First-principles data

1. ScTi4TaGa8 (C2/m, #12), -3% strain applied along the [001] axis: DFT (PBEsol) density of states within about 0.4 eV of the Fermi level 0.667 states/eV per atom
2. ordered HgS0.5Se0.5 (R-3m, #166): DFT (r2SCAN) volume 22.5 Å³ per atom
3. ordered ZnS0.6Se0.4 (R3m, #160), at a pressure of 1 GPa: PET-OMAD-S (machine-learned potential) volume 20.2 Å³ per atom
4. ordered Cd0.5Zn0.5S (P3m1, #156): AM05+U mean electronic relative permittivity 5.771, long-wavelength refractive index (mean over directions) 2.402
5. V2STe2 (P3m1, #156), biaxially strained by -3.6% in the (0001) plane: optB86b-vdW net moment 0.00 μB per atom
6. CdZnSnO4 (Pmma, #51), +1.5% strain applied along the [001] axis: DFT (PBEsol) longest distance from Sn to its first shell of neighbours 2.145 Å, mean transverse strain -0.520 %
7. rock-salt ZnS (Fm-3m): DFT (r2SCAN) volume 16.2 Å³ per atom [expt.: ZnS (P63mc): volume = 19.81 Å³/atom (diffraction)]
8. GeTi2O6 (C222): DFT (PBEsol) (remark: doubtful) hole mass (harmonic mean over directions) 2.199 m_e